{"formula": "La3PbC", "sg": "Pm-3m", "xc": "PBEsol, at 300 K with vibrations", "atomic volume at room temperature with phonon contributions (PBEsol) [A^3/atom]": 27.75}
{"formula": "B2 FeCo", "sg": "Pm-3m", "xc": "PBEsol, at 300 K with vibrations", "atomic volume at room temperature with phonon contributions (PBEsol) [A^3/atom]": 11.08, "measured": "volume 11.66 Å³/atom (diffraction)"}
{"formula": "Mg2Co5B4", "sg": "Fmmm", "xc": "PBEsol, at 300 K with vibrations", "atomic volume at room temperature with phonon contributions (PBEsol) [A^3/atom]": 10.21}
{"formula": "Sc2Al", "sg": "P6_3/mmc", "xc": "PBEsol, at 300 K with vibrations", "atomic volume at room temperature with phonon contributions (PBEsol) [A^3/atom]": 20.90}